Calculated properties

NbMo2Al [P42/mmc]
functional: r2SCAN
density: 8.17 g/cm³
cohesive energy: 5.58 eV/atom
states at Fermi level: 0.53 per eV per atom

HoAu4 [I4/m]
functional: PBE
volume: 19.4 Å³ per atom
lab value: volume 18.48 Å³/atom (diffraction)

Cu2SnS3 [C222]
functional: r2SCAN+rVV10
density: 4.80 g/cm³
energy above competing phases: 26 meV/atom
cohesive energy: 3.91 eV/atom
lab value: Cu2SnS3 (cubic, F-43m): density 4.69 g/cm³ (X-ray density from lattice parameters)

Rh3Mn2As [Immm, orthorhombic]
functional: r2SCAN
density: 9.82 g/cm³
cohesive energy: 4.75 eV/atom
states at Fermi level: 0.257 per eV per atom

Li3Ti2B6 [P-6m2]
functional: r2SCAN
magnetic moment: 0.00 μB per atom

ErNaCs2F6 double perovskite
functional: r2SCAN0
density: 5.27 g/cm³
energy above competing phases: -30 meV/atom

Mg2NBr [P-3m1, trigonal]
functional: r2SCAN
formation energy: -1.06 eV per atom

Ag4SiO4 (silver orthosilicate) [P42/nmc, tetragonal], without spin polarization
functional: r2SCAN
formation energy: -1.02 eV per atom

OsNiHfB [Pmma, orthorhombic]
functional: r2SCAN
formation energy: -0.67 eV per atom

InKBr2 [P4/mmm, tetragonal]
functional: r2SCAN
density: 3.60 g/cm³
energy above competing phases: 22 meV/atom
cohesive energy: 2.83 eV/atom

PdRb2Se2S4 [P42/m, tetragonal]
functional: HSE06
theoretical band gap: 2.03 eV

KSiBO4 [C2, monoclinic]
functional: r2SCAN
density: 2.81 g/cm³
energy above competing phases: 13 meV/atom
cohesive energy: 6.02 eV/atom